{"compound": "alpha-Hf", "method": "GGA-PBEsol", "DOS within ~0.2 eV of EF [states/eV per atom]": 0.819}
{"compound": "MnFe2Pd2Ni7", "space_group": "P4mm", "method": "PET-OMat-S (machine-learned potential)", "average volume per atom [A^3/atom]": 12.0}
{"compound": "CsRbAgSbCl6", "space_group": "F-43m", "method": "r²SCAN", "harmonic mean of the directional hole effective masses [m₀]": 0.396}
{"compound": "CsVBr3", "space_group": "P63/mmc", "lab value": "ordered moment = 1.87 μB (for V, neutron diffraction)", "method": "GGA-PBE", "remark": "not the ground state", "maximum atom-resolved spin moment [μB]": 3.158}
{"compound": "MnS", "space_group": "P63/mmc", "system": "external pressure of 5 GPa", "lab value": "MnS (α, Fm-3m) at ambient pressure: ordered moment = 5 μB (for Mn, low temperature, neutron diffraction)", "method": "GGA-PBEsol", "mean Fermi speed [10⁵ m/s]": 2.627, "maximum atom-resolved spin moment [μB]": 3.317}
{"compound": "ZrHfS4", "space_group": "P-4m2", "method": "GGA-PBEsol", "computed minimum direct band gap [eV]": 0.742}
{"compound": "ZrNbCN", "space_group": "P4mm", "system": "P4mm configuration, 17% heteroatomic pairs", "method": "PET-OMAD-S (machine-learned potential)", "average volume per atom [A^3/atom]": 11.5}
{"compound": "Hf3SiNb2N6", "space_group": "P-3m1", "method": "MACE-MPA-0 (machine-learned potential)", "lowest zone-center optical phonon frequency (negative if imaginary) [1/cm]": -133.3}